Calculated properties

When orthorhombic Ta3SnC (Cmcm) is calculated with r²SCAN, the θD from elastic constants is 283.1 K.
When rhombohedral Ti3NiTe6 (R-3) is calculated with PET-OMat-S (machine-learned potential) (remark: without LO-TO splitting), the highest optical phonon frequency at Γ is 246 1/cm.
We ran r²SCAN on monoclinic Zr4CoRh5Sn4 (Pm) (remark: doubtful: it includes the strain energy of another functional's geometry) and found that its formation enthalpy is -0.8 eV/atom.
We ran r²SCAN on tetragonal WRu4Ag3 (I4/mmm) and found that its ρ is 12.53 g cm⁻³, its average nearest-neighbor distance is 2.709 Å, its cell parameter a is 3.936 Å, its cell parameter along the c axis is 15.60 Å and its average of the 12 shortest interatomic distances from the Ru site is 2.776 Å.
When orthorhombic SiS2 (biaxially strained by -4.5% in the (010) plane, cell otherwise fixed) is calculated with RS-DDH, the theoretical bandgap is 4.4 eV.
When tetragonal Ti2MnAu2CoAl2 (P-4m2) is calculated with r²SCAN (remark: doubtful), the net magnetization is 0.2 μB per atom.
When L12 Ni3Sn (Pm-3m) is calculated with HSE06, the theoretical bandgap is 0.0 eV. Measurements on Ni3Sn (P63/mmc) find a band gap of 0 eV (a metal, no gap).
We ran r²SCAN on orthorhombic ZrS2 (Pmmn) and found that its formation enthalpy is -1.6 eV/atom. In the lab, ZrS2 (hexagonal, P-3m1) shows a formation enthalpy of -1.995 eV/atom (298 K).
We ran BEEF-vdW on trigonal Sb4S3Se2Te (P3m1) (+1.5% [1-100] uniaxial strain) and found that its theoretical bandgap is 0.4 eV.
When Pd5CuAg4 (P4/mmm) is calculated with PET-OMat-S (machine-learned potential), the formation enthalpy is -0.1 eV/atom.
When orthorhombic AgAu2Sn (Cmc21) is calculated with HSE06, the V/N is 20 A^3/atom.
When rhombohedral Sr2SI2 (R-3m) is calculated with PBEsol+D3(BJ), the formation enthalpy is -2.2 eV/atom.
We ran r²SCAN on anatase TiO2 (I41/amd) and found that its formation enthalpy is -3.4 eV/atom. Experimentally, it has a formation enthalpy of -224.6 kcal/mol (anatase, 298 K).
We ran SevenNet-0 (machine-learned potential) on tetragonal MoRh6Ga (P4/mmm) (+2.4% [100] uniaxial strain) and found that its strain energy is 3.605 meV atom⁻¹ and its uniaxial stress σ (positive in tension) is 3.184 GPa.
When orthorhombic RbHg2ScTe4 (I222) (under +0.75% shear between [010] and [100]) is calculated with PBEsol, the directionally averaged hole effective mass (harmonic mean) is 1.158 m0, the strain energy is 0.080 meV atom⁻¹ and the σ_shear is 0.092 GPa.
When CsKIn2F6 (R3) (+2.4% biaxial strain in the (10-10) plane, other dimensions held) is calculated with PBEsol (remark: doubtful), the directionally averaged hole effective mass (harmonic mean) is 1.601 m0.
When beta-oxygen (O) is calculated with CHGNet 0.3.0+D3(BJ) (machine-learned potential) (remark: doubtful: it relaxed to a cell whose proportions differ from the given one's by over 8%), the V/N is 21 A^3/atom.
We ran r²SCAN on tetragonal La2InO2 (I4/mmm) (+0.8% biaxial strain parallel to (001)) (remark: doubtful: the average over energy may be far from the value at the Fermi level itself, and can even change the other way) and found that its near-Fermi-level density of states (DOS, window half-width ≈ 0.2 eV) is 0.942 states/eV per atom.
We ran mBEEF on trigonal In6N4PAs (P3m1) (+1% biaxial strain parallel to (0001)) and found that its V/N is 19 A^3/atom.
We ran BEEF-vdW on rhombohedral Ge3SiC6 (R3m) and found that its near-Fermi-level density of states (DOS, window half-width ≈ 0.2 eV) is 0.138 states/eV per atom.
We ran HSE06 on Cu2SnSeS2 (Cc) and found that its theoretical bandgap is 0.6 eV.
When monoclinic TaAlSi (P21/m) (biaxially strained by +1.5% in the (010) plane, cell otherwise fixed) is calculated with r²SCAN, the average nearest-neighbor distance is 2.609 Å, the shortest Al–neighbor distance in the first coordination shell is 2.608 Å and the d_max from Al to its first coordination shell is 3.214 Å.
We ran r²SCAN on tetragonal FeRh4CuGa2 (P4/mmm) and found that its cell parameter a is 4.215 Å, its cell parameter along the c axis is 5.968 Å, its ρ is 10.50 g cm⁻³ and its average nearest-neighbor distance is 2.580 Å.
When orthorhombic Au2Ag6Bi (Immm) is calculated with BEEF-vdW, the formation enthalpy is 0.0 eV/atom.